PET-MAD-S 1.6+D3(BJ) (machine-learned potential) predicts that hexagonal CdSe (under an applied pressure of 1.5 GPa) has an average volume per atom of 27.6 Å3/atom. Measurements on CdSe (P63mc) at ambient pressure find a volume of 28.05 Å³/atom (diffraction).
DFT-r2SCAN gives Al2AsSb [#115] (+1.5% (001) biaxial strain) a direction-averaged hole mass m_h (harmonic mean) of 0.212 m0, a ΔE vs. the undeformed cell of 3.577 meV/atom and a mean biaxial stress (tension positive) of 1.460 GPa.